At the WC level, BaO₆PbRu₂ (Imm2) shows an average DOS within approximately ±0.2 eV of the Fermi level of 0.594 states/eV per atom, a spin polarisation of the electronic states near the Fermi level of -0.07 % and a largest local magnetic moment (spin contribution) of 0.988 μB.
According to rev-vdW-DF2, H₂O₄Se (P2₁2₁2₁) (remark: doubtful) has a directionally averaged hole effective mass (harmonic mean) of 4.928 m_0.
According to DFT (LDA), a two-dimensional crystal of HfS₂Se₂Sn (in-plane ε_xx = ε_yy = +1.5%) has an average DOS within approximately ±0.2 eV of the Fermi level of 0.191 states/eV per atom, an E_strain of 4.371 meV per atom and an avg. in-plane σ_2D (tension > 0) of 1.172 N/m.
According to DFT (LDA), CsSnI2Br (P4/mmm) (+2.4% biaxial strain in the (001) plane, other dimensions held) has a minimum optical phonon frequency ω_min at the Γ point (imaginary modes negative) of -99.21 1/cm.
According to DFT-PBEsol, GeSi3 (R3m) (+2% biaxial strain in the (0001) plane) has a cell length a of 3.966 angstrom, a c-axis length of 18.88 angstrom, a mass per unit volume of 3.040 g cm⁻³, a mean nearest-neighbour distance of 2.381 angstrom, a distance from silicon to the closest atom in its first coordination shell of 2.353 angstrom and a largest Si–ligand distance in the first coordination shell of 2.423 angstrom.
At the DFT-PBE level, Ba₂O₆RuSn (P4/mmm) (+2% strain along [100], no Poisson relaxation) shows an average DOS within approximately ±0.2 eV of the Fermi level of 0.321 states/eV per atom, a spin polarisation of the electronic states near the Fermi level of -59.37 %, a largest local magnetic moment (spin contribution) of 1.516 μB, an E_strain of 4.022 meV per atom and a stress along the uniaxial loading direction (positive for tension) of 4.734 GPa.
According to DFT-PBE, marcasite-type RuSb2 (Pnnm) (remark: without LO-TO splitting) has a maximum zone-center phonon frequency (no LO-TO splitting) of 234 1/cm.
According to DFT-PBEsol, TaNbN (P3m1) has an average DOS within approximately ±0.2 eV of the Fermi level of 0.373 states/eV per atom and a mean magnitude of the group velocity on the Fermi surface of 6.467 10⁵ m/s.
At the DFT (LDA) level, SrPbTi2O6 (P4/mmm) (-3% uniaxial strain along [001]) shows a theoretical energy gap of 1.82 eV. When Pb0.5Sr0.5TiO3 (alloy) is measured, the optical gap is 3.55 eV (film).
According to AM05, GeO₈Si₂Ti (P3m1) has a conduction-band effective mass of 4.03 m_0.
At the DFT (LDA) level, a two-dimensional crystal of molybdenum disulfide shows an ionization potential (IP) of 6.04 eV.
According to Tersoff (force field), SiO2 (Fd-3m) (-0.5% biaxial strain in the (111) plane) (remark: without LO-TO splitting) has a maximum zone-center phonon frequency (no LO-TO splitting) of 1249 1/cm. In the lab, unstrained SiO2 (rutile (stishovite), P42/mnm) shows a highest zone-centre phonon of 967 cm⁻¹ (Raman scattering).
At the DFT (LDA) level, Ga (I-43d) (remark: doubtful: it includes the strain energy of another functional's geometry) shows a total-energy difference E − E_Cmce of 32.72 meV per atom.
At the DFT-PBEsol level, TaNbSe5 (Amm2) shows an atomic volume of 27.6 Å³ per atom.
According to DFT-HSE06, a two-dimensional crystal of antimony telluride (in-plane ε_xx = ε_yy = -0.5%) has an electron affinity (EA) of 4.21 eV.
At the DFT-PBEsol level, ordered Sn₀.₅Si₀.₅O₂ (Cmmm) ((001) biaxial strain, ε_∥ = +1%, ε_⊥ = 0) (remark: without LO-TO splitting) shows a maximum zone-center phonon frequency (no LO-TO splitting) of 799 1/cm.
According to DFT-r2SCAN, LaY (P-6m2) (at 4 GPa) has an average DOS within approximately ±0.2 eV of the Fermi level of 1.468 states/eV per atom.
According to DFT-PBEsol, C₃HfNbTa (P3m1) (-2% uniaxial deformation along [0001]) has a theoretical energy gap of 0.00 eV.
At the DFT-PBEsol level, N₂TiW (R-3m) (at 4 GPa) shows a relative volume change of -1.136 %.
At the HSE06@PBE level, ordered Cd₀.₅Zn₀.₅S (P3m1) ((11-20) in-plane biaxial strain of +3%) shows a theoretical direct gap E_g,dir of 2.055 eV.
At the TPSS level, Ga4PbSi (R3m) (-2% uniaxial strain along [0001]) shows an average DOS within approximately ±0.2 eV of the Fermi level of 0.414 states/eV per atom.
According to DFT-PBE, ordered Sn₀.₁₂₅Si₀.₃₇₅Ge₀.₅ (P-4m2) has a minimum optical phonon frequency ω_min at the Γ point (imaginary modes negative) of 54.99 1/cm.
According to LAK, RuCo2NiSi8 (Cmmm) (+2% biaxial strain in the (001) plane) has an average DOS within approximately ±0.4 eV of the Fermi level of 0.309 states/eV per atom.
According to DFT-r2SCAN, Ba4Sc2Co2O9 (Fmmm) has a magnetic moment of 0.00 μB/atom.